Compound, Symmetry, Case, Theory, V/N [Å^3/atom], measured
La4O, Pm-3m, -, PBEsol, 26.5, -
hexagonal diamond Si, P63/mmc, -1.5% biaxial strain in the (10-10) plane, modified Tersoff (force field), 19.6, "unstrained Si (Fd-3m): volume = 20.02 Å³/atom (300 K, diffraction)"
TaV3Ge2C2, P3m1, -, HSE06, 12.2, -
ordered CdS0.5Se0.5, Pmm2, -, PET-MAD-S 1.6+D3(BJ) (machine-learned potential), 26.6, -
CsCoS2, Immm, -3.6% uniaxial strain along [001], PBEsol, 25.2, -
Rb2HgGeSe4, I-42m, -1% biaxial strain in the (100) plane, PBEsol+D3(BJ), 26.6, -
Ag2LuBiTe4, P2/m, -, r2SCAN, 29.1, -
AgAuAl2Se4, I-4, -, PBEsol, 23.9, -
RuPtCuAl, Pmmm, -, HSE06, 13.3, -
Cs2NaAlBr6, Fm-3m, -, PET-OMat-S (machine-learned potential), 34.0, -
BeZn3SeTe3, Pmm2, -, r2SCAN+D3(BJ), 25.0, -
β-ErH2, Fm-3m, -1% biaxial strain in the (110) plane, LDA+U, 10.7, unstrained ErH2 (Fm-3m): volume = 11.20 Å³/atom (diffraction)